Computed values

Crystal	Space group	System	Functional	Remark	Result	observed
Ag₄NiPtSe₄	Cm	on the lattice of Na4NiPtSe4	DFT-PBEsol	-	N(E) within ~0.2 eV of EF 0.085 states/eV per atom	-
AgAlO₂ (silver aluminum oxide)	Pna2₁	+0.5% uniaxial strain along [010]	DFT-PBEsol	-	threshold energy for strong absorption (10 per micrometer) 3.480 eV; optical reflectivity at a wavelength of 589 nm 13.43 %; index of refraction n for 589 nm light 2.137; Im(ñ) at 589 nm 0.183; index of refraction n for 193 nm light 2.021; Im(ñ) at 193 nm 0.887	-
Sr₂Mn₄Si₃Ge	Amm2	-	DFT-HSE06	-	N(E) within ~0.2 eV of EF 0.378 states/eV per atom; spin polarization ratio near the Fermi energy 5.00 %; maximum atom-resolved spin moment 3.636 μB	-
MgCu₂SiSSe₃	Cm	+1.6% biaxial strain in the (001) plane	WC	-	electron band mass 0.15 m_e	-
SnZnTe2	P63mc	-	vdW-DF-cx	doubtful: the gap is so narrow that the bands may be inverted	reciprocal of the direction-averaged inverse hole effective mass 0.262 m_e	-
Na₃Zn	Fm-3m	-	DFT-PBEsol	-	ρ 2.055 g cm⁻³; mean NN distance 3.279 Å; cell parameter a 7.573 Å; mean Na-site bond distance (CN = 8) 3.279 Å	-
NbRu2Zn	Fm-3m	-	vdW-DF-cx	-	cell volume per atom 14.4 Å^3/atom	-
Ti₃IrN	Pm-3m	-	DFT-HSE06	-	computed bandgap energy 0.00 eV	-
BeMg₃S₄	I-42m	-	DFT-r2SCAN	-	second-order elastic constant C13 57.75 GPa; second-order elastic constant C33 88.55 GPa; second-order elastic constant C44 39.72 GPa; Poisson's ratio (Hill) 0.320; vL (polycrystal) 7.028 km s⁻¹; shear sound speed (polycrystalline) 3.615 km s⁻¹	-
In₃GaAsSb₃	R3m	-	DFT-PBEsol	-	second-order elastic constant C44 20.76 GPa; Poisson's ratio (Hill) 0.291; empirical Vickers hardness estimate 3.438 GPa; vL (polycrystal) 3.707 km s⁻¹; shear sound speed (polycrystalline) 2.011 km s⁻¹; Debye temperature derived from elastic moduli 211.5 K	-
TiNBr	R-3m	-0.75% biaxial strain in the (0001) plane	rev-vdW-DF2	-	cell volume per atom 16.0 Å^3/atom	unstrained TiNBr (Pmmn): volume = 18.26 Å³/atom (diffraction)
NdGeSi	Cmcm	-	DFT-r2SCAN	-	cell volume per atom 22.9 Å^3/atom	-
ZrSi2	Cmcm	+0.75% uniaxial strain along [100]	DFT-r2SCAN	-	optical reflectivity at a wavelength of 589 nm 52.21 %; index of refraction n for 589 nm light 4.284; Im(ñ) at 589 nm 2.817; index of refraction n for 193 nm light 1.685; Im(ñ) at 193 nm 2.979	unstrained ZrSi2 (Cmcm): refractive index = 3.544
FeCoPd₄Ni₁₀	C2/m	-1% uniaxial strain along [010]	EAM (force field)	-	cell volume per atom 12.3 Å^3/atom	-
Rb₂SiH₆	Fm-3m	-1% biaxial strain in the (111) plane	DFT-HSE06	-	cell parameter a 8.113 Å; ρ 2.551 g cm⁻³; mean NN distance 1.889 Å; shortest center-to-vertex distance in the Rb coordination polyhedron 2.885 Å; maximum distance from Rb to its first-shell neighbors 2.922 Å; strain perpendicular to the (111) plane 0.709 %	unstrained Rb2SiH6 (Fm-3m): a = 8.157 Å (powder X-ray diffraction)
NbMoCo	Cm	at 7.5 GPa	DFT-r2SCAN	-	maximum distance from Mo to its first-shell neighbors 3.038 Å; volume change -3.193 %	-